First-principles data

Within DFT-LDA, Li2RhGa (F-43m) (compare: elements) is found to have a V_LDA of 12.43 Å³/atom and a formation energy in the local density approximation of -0.503 eV/atom. Experimentally, it has a volume of 13.72 Å³/atom (diffraction). Within DFT-LDA, Mo6 Nd1 Te8 (#148) (compare: mixture) (remark: 4f levels left out) is found to have a V_LDA of 23.47 Å³/atom and a formation energy in the local density approximation of -0.408 eV/atom. ScHf3N4 (Pm-3m) (compare: mixture) was studied in DFT-LDA, where its V_LDA equals 11.04 Å³/atom and its formation energy in the local density approximation equals -2.210 eV/atom. TaGe2 (P6222) (compare: mixture) was studied in DFT-LDA, where its V_LDA equals 15.46 Å³/atom and its formation energy in the local density approximation equals -0.319 eV/atom. When it is measured, the volume is 15.79 Å³/atom (diffraction). Within DFT-LDA, Bi1 La1 Sn1 (#63) (compare: elements) is found to have a V_LDA of 29.31 Å³/atom and a formation energy in the local density approximation of -0.785 eV/atom. TiSn2O4 (P42/mbc) (compare: mixture) was studied in DFT-LDA, where its V_LDA equals 14.68 Å³/atom and its formation energy in the local density approximation equals -2.312 eV/atom. Hf1 N6 Zr5 (#12) (compare: mixture) was studied in DFT-LDA, where its V_LDA equals 11.51 Å³/atom and its formation energy in the local density approximation equals -2.139 eV/atom. Within DFT-LDA, Ba1 Bi2 (#11) (compare: mixture) is found to have a V_LDA of 34.67 Å³/atom and a formation energy in the local density approximation of -0.726 eV/atom. Within DFT-LDA, N8 Sc1 Zr6 (#225) (compare: mixture) is found to have a V_LDA of 11.99 Å³/atom and a formation energy in the local density approximation of -2.045 eV/atom.